Calculated properties

compound, symmetry, case, functional, remark, result, measured
HfZrTi₂Nb₄Ge₄, "Amm2, No. 38", 8 GPa, DFT (r2SCAN), -, lattice constant a 5.301 Å; unit-cell parameter b 5.311 Å; unit cell dimension c 14.41 Å; D_calc 8.414 g/cm^3; mean nearest-neighbour (NN) spacing 2.649 Å; minimum first-shell coordination distance d_min of Zr 2.639 Å, -
FeBi2O6, Pnnm, at 10 GPa, DFT (r2SCAN), -, lattice constant a 5.367 Å; unit-cell parameter b 4.968 Å; unit cell dimension c 8.578 Å; D_calc 8.272 g/cm^3; mean nearest-neighbour (NN) spacing 1.917 Å; minimum first-shell coordination distance d_min of Bi 2.129 Å, -
strontium lead oxide (Sr₃PbO₄), "Pm3̄m, No. 221", -, hybrid DFT (HSE06), -, lattice constant a 5.165 Å; D_calc 6.438 g/cm^3; mean nearest-neighbour (NN) spacing 2.582 Å, -
C18Br2F10N2S2, P21/c, at 4 GPa, HSE06+D3, -, lattice constant a 9.534 Å; unit-cell parameter b 14.45 Å; unit cell dimension c 6.061 Å; D_calc 2.656 g/cm^3; mean nearest-neighbour (NN) spacing 1.384 Å; minimum first-shell coordination distance d_min of F 1.323 Å, -
intermetallic Fe₆IrGa, "R3̄m, No. 166", -, DFT (r2SCAN), -, lattice constant a 4.128 Å; unit cell dimension c 20.34 Å; D_calc 9.908 g/cm^3; mean nearest-neighbour (NN) spacing 2.516 Å, -
NbSnS₂Se₂, "P3̄m1, No. 164", -0.5% isotropic strain within the (0001) plane, r2SCAN+D3(BJ), -, lattice constant a 3.564 Å; unit cell dimension c 12.13 Å; D_calc 5.400 g/cm^3; mean nearest-neighbour (NN) spacing 2.578 Å; minimum first-shell coordination distance d_min of Se 2.612 Å; distance from selenium to the furthest atom in its first coordination sphere 2.612 Å, -
C₃H₂F₆O₄S₂, "P2₁, No. 4", 1 GPa, HSE06+D3, -, lattice constant a 5.113 Å; unit-cell parameter b 8.966 Å; unit cell dimension c 8.890 Å; D_calc 2.334 g/cm^3; mean nearest-neighbour (NN) spacing 1.316 Å; minimum first-shell coordination distance d_min of S 1.412 Å, "C3H2F6O4S2 (P21): a = 5.429, b = 9.24, c = 9.298 Å (294 K, X-ray diffraction, on the paper's own axes)"
ordered Ge₀.₅Si₀.₅O₂, "C222₁, No. 20", +1% isotropic strain within the (010) plane, DFT (PBEsol), -, lattice constant a 7.146 Å; unit-cell parameter b 7.062 Å; unit cell dimension c 7.084 Å; D_calc 3.060 g/cm^3; mean nearest-neighbour (NN) spacing 1.649 Å; minimum first-shell coordination distance d_min of O 1.630 Å, -
CrRuP, Pnma, at 5 GPa, DFT (r2SCAN), -, lattice constant a 6.105 Å; unit-cell parameter b 3.743 Å; unit cell dimension c 6.850 Å; D_calc 7.810 g/cm^3; mean nearest-neighbour (NN) spacing 2.354 Å; minimum first-shell coordination distance d_min of P 2.272 Å, -
tantalum(IV) sulfide, "R3̄m, No. 166", -, rVV10, -, lattice constant a 3.404 Å; unit cell dimension c 36.08 Å; D_calc 6.743 g/cm^3; mean nearest-neighbour (NN) spacing 2.498 Å, "a = 3.32 Å (γ, C19 type, X-ray diffraction); TaS2 (hexagonal, P63/mmc): density 6.86 g/cm³"
hafnium tungsten selenide (HfW₄Se₁₀), "P3̄m1, No. 164", -, r2SCAN+rVV10, -, lattice constant a 3.439 Å; unit cell dimension c 31.51 Å; D_calc 8.764 g/cm^3; mean nearest-neighbour (NN) spacing 2.568 Å, -
calcium indium antimonide (CaIn₂Sb), "P4/mmm, No. 123", 3 GPa, DFT (r2SCAN), "doubtful: the k-mesh, or the interpolation on it, may be too coarse", lattice constant a 4.482 Å; unit cell dimension c 5.036 Å; mean nearest-neighbour (NN) spacing 3.169 Å; minimum first-shell coordination distance d_min of In 3.169 Å; distance from indium to the furthest atom in its first coordination sphere 3.371 Å, -
Hf₂Pt₂Se₅Te₃, "Pm, No. 6", -, rev-vdW-DF2, -, lattice constant a 6.235 Å; unit-cell parameter b 3.806 Å; unit cell dimension c 12.51 Å; D_calc 8.548 g/cm^3; mean nearest-neighbour (NN) spacing 2.610 Å; interaxial angle β in the conventional cell 93.91 degrees, -
Sr₄N₂HCl, "R3̄m, No. 166", -, DFT (r2SCAN), -, lattice constant a 3.855 Å; unit cell dimension c 40.05 Å; D_calc 4.011 g/cm^3; mean nearest-neighbour (NN) spacing 2.699 Å, -
RbAuF6, R-3, +1% biaxial strain in the (0001) plane, hybrid DFT (HSE06), -, lattice constant a 7.880 Å; unit cell dimension c 7.712 Å; D_calc 4.762 g/cm^3; minimum first-shell coordination distance d_min of Rb 3.073 Å; distance from rubidium to the furthest atom in its first coordination sphere 3.124 Å, unstrained RbAuF6 (R-3): a = 7.638 Å (powder X-ray diffraction)
La3FeAl2O9, Cmmm, -, DFT (r2SCAN), -, lattice constant a 5.409 Å; unit-cell parameter b 16.24 Å; unit cell dimension c 3.837 Å; D_calc 6.606 g/cm^3; mean nearest-neighbour (NN) spacing 2.042 Å; minimum first-shell coordination distance d_min of La 2.635 Å, -
yttrium scandium indium nitride (YSc₂In₂N₅), "R3m, No. 160", -, DFT (r2SCAN), -, lattice constant a 3.310 Å; unit cell dimension c 39.74 Å; D_calc 6.320 g/cm^3; mean nearest-neighbour (NN) spacing 2.305 Å; minimum first-shell coordination distance d_min of Sc 2.268 Å; distance from scandium to the furthest atom in its first coordination sphere 2.314 Å, -
Sc₄PSeS₂, "P2/m, No. 10", -, DFT (r2SCAN), -, lattice constant a 6.477 Å; unit-cell parameter b 3.742 Å; unit cell dimension c 6.553 Å; D_calc 3.921 g/cm^3; mean nearest-neighbour (NN) spacing 2.616 Å; interaxial angle β in the conventional cell 109.3 degrees, -
Ti₂V₂CN₃, "Cmmm, No. 65", -, DFT (r2SCAN), -, lattice constant a 5.927 Å; unit-cell parameter b 8.385 Å; unit cell dimension c 2.965 Å; D_calc 5.671 g/cm^3; mean nearest-neighbour (NN) spacing 2.061 Å, -
intermetallic Fe₂Ir₄GaAl, "P4/mmm, No. 123", -, DFT (PBEsol), -, lattice constant a 4.229 Å; unit cell dimension c 5.986 Å; D_calc 15.16 g/cm^3; mean nearest-neighbour (NN) spacing 2.588 Å, -
ZnHfSe3, R-3, at 6 GPa, DFT (r2SCAN), -, lattice constant a 6.476 Å; unit cell dimension c 17.58 Å; D_calc 7.500 g/cm^3; mean nearest-neighbour (NN) spacing 2.511 Å; average distance from the Se site to its 4 nearest neighbors 2.605 Å, -
Ba₂MgB₂O₆, "R3̄m, No. 166", -, DFT (r2SCAN), -, lattice constant a 5.351 Å; unit cell dimension c 16.53 Å; D_calc 5.065 g/cm^3; mean nearest-neighbour (NN) spacing 1.700 Å, "a = 5.343, c = 16.52 Å (diffraction)"
La₂Ir₄GeSi₃, "P4̄m2, No. 115", -, DFT (r2SCAN), -, lattice constant a 4.228 Å; unit cell dimension c 9.995 Å; D_calc 11.19 g/cm^3; mean nearest-neighbour (NN) spacing 2.600 Å; minimum first-shell coordination distance d_min of Si 2.426 Å; distance from silicon to the furthest atom in its first coordination sphere 2.487 Å, -
zirconium aluminum carbide (Zr₅Al₃C), "P6₃/mcm, No. 193", -, DFT (r2SCAN), -, lattice constant a 8.311 Å; unit cell dimension c 5.635 Å; D_calc 5.410 g/cm^3; mean nearest-neighbour (NN) spacing 2.625 Å, -
ordered AlP₀.₈Sb₀.₂, "R3m, No. 160", [0001] axis strained uniaxially by +1.5%, hybrid DFT (HSE06), -, lattice constant a 3.949 Å; unit cell dimension c 49.44 Å; D_calc 2.840 g/cm^3; mean nearest-neighbour (NN) spacing 2.408 Å; minimum first-shell coordination distance d_min of P 2.383 Å; distance from phosphorus to the furthest atom in its first coordination sphere 2.409 Å, -
intermetallic Au₂CuSn, "R3m, No. 160", -, DFT (r2SCAN), -, lattice constant a 4.345 Å; unit cell dimension c 13.88 Å; D_calc 12.64 g/cm^3; mean nearest-neighbour (NN) spacing 2.638 Å, -
SnGe₆Se₃Te₄, "R3m, No. 160", -, r2SCAN+rVV10, -, lattice constant a 4.107 Å; unit cell dimension c 74.39 Å; D_calc 5.966 g/cm^3; mean nearest-neighbour (NN) spacing 2.776 Å; minimum first-shell coordination distance d_min of Se 2.681 Å; distance from selenium to the furthest atom in its first coordination sphere 3.107 Å, -
palladium copper germanide (Pd₄Cu₃Ge), "I4/mmm, No. 139", -1.2% isotropic strain within the (001) plane, DFT (r2SCAN), -, lattice constant a 4.271 Å; unit cell dimension c 11.78 Å; D_calc 10.64 g/cm^3; mean nearest-neighbour (NN) spacing 2.584 Å; minimum first-shell coordination distance d_min of Ge 2.582 Å; distance from germanium to the furthest atom in its first coordination sphere 3.020 Å, -
cesium tin bromide (CsSn₂Br₅), "I4/mcm, No. 140", [110] axis strained uniaxially by +1.5%, DFT (r2SCAN), -, lattice constant a 8.626 Å; unit cell dimension c 15.55 Å; D_calc 4.421 g/cm^3; mean nearest-neighbour (NN) spacing 2.896 Å; minimum first-shell coordination distance d_min of Br 2.715 Å; distance from bromine to the furthest atom in its first coordination sphere 3.166 Å, "unstrained CsSn2Br5 (I4/mcm): a = 8.504, c = 15.299 Å (powder, 295 K, synchrotron XRD)"
Sc2CuInO5, P3m1, at 6 GPa, DFT (r2SCAN), -, lattice constant a 3.231 Å; unit cell dimension c 11.50 Å; D_calc 5.563 g/cm^3; mean nearest-neighbour (NN) spacing 2.078 Å; minimum first-shell coordination distance d_min of O 1.961 Å; distance from oxygen to the furthest atom in its first coordination sphere 2.388 Å, -
copper platinum cobalt oxide (CuPtCo₂O₄), "P2/m, No. 10", -, DFT (r2SCAN), -, lattice constant a 4.889 Å; unit-cell parameter b 2.806 Å; unit cell dimension c 6.077 Å; D_calc 9.111 g/cm^3; mean nearest-neighbour (NN) spacing 1.905 Å; interaxial angle β in the conventional cell 105.7 degrees, -
CrFe3, R-3m, -, DFT (PBEsol), -, lattice constant a 7.900 Å; unit cell dimension c 2.421 Å; D_calc 8.356 g/cm^3; mean nearest-neighbour (NN) spacing 2.419 Å; minimum pair distance r_min around Fe sites 2.419 Å, -